Simulation summary

## hexagonal Sc₂N in P6₃mc, no. 186
PBEsol results
ΔHf: -1.38 eV/atom

## CaGeO3 in Cmcm, on the lattice of CaSnO3
HSE06 results
calculated VBM–CBM gap: 2.96 eV

## Ta6CN5 in P-31m
HSE12 results
calculated VBM–CBM gap: 0.00 eV

## tetragonal Al₂CoTi in P4/mmm, no. 123
PET-OMat-S (machine-learned potential) results
elastic stiffness coefficient c44: 122.3 GPa
νH: 0.239
vL (polycrystal): 7.079 km/s
polycrystalline shear wave velocity: 4.143 km/s
elastic Debye temperature θD: 569.2 K

## tetragonal Al₂GaInP₄ in P-42m, no. 111
PET-OMAD-S (machine-learned potential) results
mean atomic volume: 21.5 Å³ per atom

## Zn2Al2Se5 in P-3m1
SCAN results
remark: doubtful: it includes the strain energy of another functional's geometry
ΔHf: -0.76 eV/atom

## Al2SeSBr2 in P-1
HSE06+D3 results
calculated VBM–CBM gap: 4.31 eV

## rhombohedral Al₂In₃P₃Sb₂ in R3m, no. 160, [11-20]–[0001] shear strain: +2.25%
LDA results
strain energy: 1.116 meV/atom
τ_shear: 0.608 GPa

## orthorhombic AgCNS in Pnnm, no. 58
PBEsol results
remark: without LO-TO splitting
highest Γ-point phonon frequency: 2170 cm⁻¹
measured: AgCNS (C2/c): highest zone-centre phonon = 2150 cm⁻¹ (powder, Raman)

## TiPtNiAl in F-43m
PET-OMat-S (machine-learned potential) results
ΔHf: -0.80 eV/atom

## trigonal Mg₂NaCsSb₂ in P-3m1, no. 164, at the lattice parameters of CsNaCd₂Sb₂
LAK results
calculated min. direct gap: 1.758 eV

## hexagonal Mo₂WSe₂Te₄ in P-6m2, no. 187, -1.5% biaxial strain parallel to (0001)
r²SCAN+rVV10 results
remark: without LO-TO splitting
highest Γ-point phonon frequency: 299 cm⁻¹

## orthorhombic MnPSe in Pmn2₁, no. 31
MACE-MPA-0 (machine-learned potential) results
remark: doubtful: it relaxed to a cell whose proportions differ from the given one's by over 8%
ΔHf: -0.33 eV/atom

## rhombohedral NbBiBa₂O₆ in R-3, no. 148
r²SCAN+D3(BJ)-ATM results
low-frequency dielectric constant: 256.4

## rhombohedral NaSbSSe in R3m, no. 160
r2SCAN results
calculated min. direct gap: 1.335 eV

## 1T-HfS₂ in P-3m1, no. 164
r²SCAN+D3(BJ) results
lattice parameter a: 3.630 angstrom
cell parameter along the c axis: 5.878 angstrom
D_calc: 6.008 g/cm^3
mean nearest-neighbour (NN) spacing: 2.540 angstrom
measured: a = 3.632 Å (CdI2 type), density = 6.03 g/cm³ (hexagonal, theoretical density)

## monoclinic HgBa₂O₂Br₂ in C2/m, no. 12, uniaxially strained by +2.4% along [001]
r2SCAN results
frequency of the lowest Γ-point optical mode (negative values denote imaginary frequencies): 59.75 cm⁻¹
direction-averaged optical dielectric constant: 3.595
static refractive index n(0) averaged over directions: 1.896

## tetragonal Pd₂CoAgAs₂ in P-4m2, no. 115
HSE06 results
remark: doubtful
mean atomic volume: 16.2 Å³ per atom

## cubic NiCu₃ in Pm-3m, no. 221
r2SCAN results
elastic stiffness coefficient c44: 92.76 GPa
νH: 0.354
vL (polycrystal): 5.232 km/s
polycrystalline shear wave velocity: 2.484 km/s
elastic Debye temperature θD: 372.3 K

## trigonal Zr₄Si₂CN in P-3m1, no. 164
PET-OMat-S (machine-learned potential) results
elastic stiffness coefficient c44: 96.29 GPa
νH: 0.288
vL (polycrystal): 6.502 km/s
polycrystalline shear wave velocity: 3.550 km/s
elastic Debye temperature θD: 468.3 K

## tetragonal TaCuGe in I4/mmm, no. 139
HSE06 results
density of electronic states g(E) within roughly 0.2 eV on either side of the Fermi level: 0.207 states/eV per atom

## AgCuPS4 in I-4, -4.5% biaxial strain in the (001) plane
r²SCAN+rVV10 results
density of electronic states g(E) within roughly 0.2 eV on either side of the Fermi level: 0.905 states/eV per atom
strain energy: 7.471 meV/atom
mean biaxial stress (tension positive): -0.773 GPa

## trigonal Cu₂YLaO₄ in P-3m1, no. 164
PBEsol results
low-frequency dielectric constant: 12.3

## Sn2Ge3SeTe4 in R3m, -1.6% biaxial strain in the (11-20) plane
rev-vdW-DF2 results
calculated VBM–CBM gap: 0.34 eV

## tetragonal Zn₂CdMgS₄ in P-42m, no. 111, -2% biaxial strain parallel to (001)
PBEsol+D3(BJ) results
mean atomic volume: 20.4 Å³ per atom

## tetragonal NiRuZrSi₂ in I-4m2, no. 119
LAK results
ΔHf: -0.78 eV/atom

## rhombohedral ZnGaInO₄ in R3m, no. 160, at a pressure of 8 GPa
DSH results
calculated min. direct gap: 4.407 eV
measured: ZnGaInO4 (R-3m) at ambient pressure: band gap = 3.5 eV (single crystal)

## TaNbPt2Au8 in C2/m
PBEsol results
remark: without LO-TO splitting
highest Γ-point phonon frequency: 196 cm⁻¹

## rhombohedral ScSbS₃ in R3c, no. 161
HSE06 results
calculated min. direct gap: 2.372 eV

## tetragonal Co₂Ti₂Dy in I4/mmm, no. 139, uniaxially strained by -1.5% along [100]
PBEsol results
density of electronic states g(E) within roughly 0.2 eV on either side of the Fermi level: 2.390 states/eV per atom
spin polarization ratio near the Fermi energy: -63.55 %
maximum spin magnetic moment on a single atom: 4.779 μ_B
strain energy: 1.599 meV/atom

## monoclinic HgMg₂N₂ in C2/m, no. 12
PBEsol results
frequency of the lowest Γ-point optical mode (negative values denote imaginary frequencies): 53.54 cm⁻¹

## orthorhombic Zn₂Pt₄ScYSr₂ in C222, no. 21
LDA results
ΔHf: -0.85 eV/atom